We ran LDA on GaBN2 (space group P-62m) (at 1 GPa) and found that its cell volume per atom is 10.6 Å3/atom.

When a freestanding sheet of WSSe (uniaxially strained in-plane by +3%, normal to a shortest lattice vector, remaining dimensions unchanged) is calculated with PBE0@PBE, the computed smallest direct gap is 2.708 eV.

When RuAl4 (space group No. 12) (under 10 GPa pressure) is calculated with r²SCAN, the average DOS within approximately ±0.2 eV of the Fermi level is 0.267 states/eV per atom.

We ran PBE on TaW (space group Pm-3m) and found that its average DOS within approximately ±0.4 eV of the Fermi level is 0.718 states/eV per atom and its ΔE vs. Cmmm order is -34.65 meV/atom.

We ran PET-OMAD-S (machine-learned potential) on LaSb2As3 (space group P-6m2) (+1.5% biaxial strain in the (10-10) plane) and found that its cell volume per atom is 26.1 Å3/atom.

We ran SCAN on elemental antimony (Sb) (space group No. 221) and found that its average vF is 16.25 10⁵ m/s.

We ran r²SCAN on β-SrSi2 (space group I41/amd) (-1.2% uniaxial strain along [001]) and found that its average DOS within approximately ±0.2 eV of the Fermi level is 0.284 states/eV per atom, its strain energy is 1.591 meV/atom and its uniaxial stress σ (positive in tension) is -1.793 GPa.

When Pd3Nb2Se8 (space group No. 55) ((001)-plane biaxial strain: -1%) is calculated with PET-MAD-S 1.6 (machine-learned potential), the cell volume per atom is 23.3 Å3/atom.

We ran r²SCAN on alpha-cesium lead tribromide and found that its computed smallest direct gap is 2.044 eV.

When thallium metal (Tl) (space group No. 229) is calculated with r²SCAN, the average vF is 13.24 10⁵ m/s, the G_Hill is 5.41 GPa, the Hill-averaged Young's modulus is 15.39 GPa, the second-order elastic constant C11 is 36.83 GPa, the second-order elastic constant C12 is 31.00 GPa and the second-order elastic constant C44 is 8.18 GPa. When Tl (Im-3m) is measured, the C11 is 43 GPa (at 523 K, by inelastic neutron scattering), the C12 is 39 GPa (at 523 K, by inelastic neutron scattering) and the C44 is 12 GPa (at 523 K, by inelastic neutron scattering). When Tl (P63/mmc) is measured, the Young's modulus is 7.94 GPa (polycrystal, 298 K). When Tl (hexagonal, P63/mmc) is measured, the shear modulus is 2.8 GPa.

When Be12V (space group No. 139) is calculated with SevenNet-0 (machine-learned potential), the cell volume per atom is 8.3 Å3/atom.

We ran HSE06 on MgZn3Se2Te2 (space group No. 156) ((0001)-plane biaxial strain: +2.4%) and found that its computed bandgap is 1.68 eV.

We ran MACE-MPA-0+D3(BJ) (machine-learned potential) on 1T-hafnium(IV) selenide (sheared by +3.6% between the [11-20] and [0001] axes) (remark: without LO-TO splitting) and found that its highest-frequency Γ mode without LO–TO splitting is 213 cm⁻¹.

When PbGeSi4 (space group P3m1) is calculated with PET-MAD-S 1.6 (machine-learned potential), the cell volume per atom is 23.7 Å3/atom.

When Ca2SSe (space group No. 187) is calculated with LDA, the cell volume per atom is 28.2 Å3/atom.

We ran r²SCAN on TaWMo2P4 (space group No. 38) (+2% biaxial strain parallel to (001), zero out-of-plane strain) and found that its mean nearest-neighbor separation is 2.496 Å, its min. P–1NN distance is 2.484 Å and its maximum first-shell bond length around phosphorus is 2.544 Å.

When W2MoGe3Si3 (space group No. 8) (uniaxial strain ε = +1.5% along [001]) is calculated with PBEsol, the cell volume per atom is 14.3 Å3/atom.

We ran PBEsol on Li3TaSe2Te2 (space group Cm) and found that its computed bandgap is 1.97 eV.

We ran PET-OMAD-S (machine-learned potential) on SrAuSi3 (space group No. 107) ((001)-plane biaxial strain: +0.75%) and found that its strain energy is 0.618 meV/atom and its average in-plane stress (σxx + σyy)/2 (tensile > 0) is 0.718 GPa.

We ran r²SCAN on YPb2NbO6 (space group No. 123) (in the ScPb2NbO6 lattice) and found that its mean nearest-neighbor separation is 2.135 Å and its average Y-site bond length (6 nearest neighbors) is 2.083 Å.

We ran PET-OMat-S (machine-learned potential) on NbTi3Si2Ge2 (space group No. 47) (remark: without LO-TO splitting) and found that its highest-frequency Γ mode without LO–TO splitting is 357 cm⁻¹.

When Sn4Ge9Si3 (space group No. 156) (uniaxial strain ε = -1.5% along [0001]) is calculated with GFN1-xTB (tight binding), the strain energy is 1.706 meV/atom and the uniaxial stress σ (positive in tension) is -1.395 GPa.

We ran PW91 on WO3 (space group P4/nmm) (-0.5% biaxial strain in the (100) plane) (remark: doubtful: it includes the strain energy of another functional's geometry) and found that its strain energy is 5.204 meV/atom.

We ran r²SCAN on HgZnSe2 (space group P3m1) (-0.8% biaxial strain in the (10-10) plane) and found that its cell volume per atom is 25.8 Å3/atom.

When Ca4ZnO5 (space group I4/mmm) is calculated with MACE-MPA-0 (machine-learned potential), the cell volume per atom is 13.4 Å3/atom.

We ran PBEsol on layered lithium nickelate ((0001)-plane biaxial strain: -0.8%) and found that its average DOS within approximately ±0.2 eV of the Fermi level is 0.591 states/eV per atom, its average vF is 1.685 10⁵ m/s, its spin polarization P close to the Fermi level is 99.90 %, its highest spin magnetic moment among all atomic sites is 0.736 μB, its strain energy is 1.297 meV/atom and its average in-plane stress (σxx + σyy)/2 (tensile > 0) is -2.790 GPa.

We ran AM05 on C15 ZrV2 and found that its cell volume per atom is 16.0 Å3/atom. Experiment gives it a volume of 17.01 Å³/atom (diffraction).

When RhPtO4 (space group Cmmm) is calculated with PBEsol, the maximum first-shell bond length around rhodium is 1.974 Å.

When SrYPt4C4 (space group No. 22) is calculated with PBEsol, the average DOS within approximately ±0.2 eV of the Fermi level is 0.448 states/eV per atom.

We ran HSE06 on Cd4S2SeTe (space group P3m1) (P3m1 order with 40% unlike pairs) and found that its computed bandgap is 0.82 eV.

We ran PET-OMAD-S (machine-learned potential) on Ta2MoVC4 (space group R-3m) (+1.5% biaxial strain in the (0001) plane, other dimensions held) and found that its strain energy is 9.863 meV/atom and its average in-plane stress (σxx + σyy)/2 (tensile > 0) is 10.02 GPa.

We ran PBEsol on Y2HfGeO7 (space group Cm) (-0.8% uniaxial strain along [010]) and found that its lowest ω_opt(Γ) (< 0 if imaginary) is 93.54 cm⁻¹, its one-third of the trace of the high-frequency dielectric tensor is 3.634 and its isotropically averaged refractive index n(λ → ∞) is 1.906.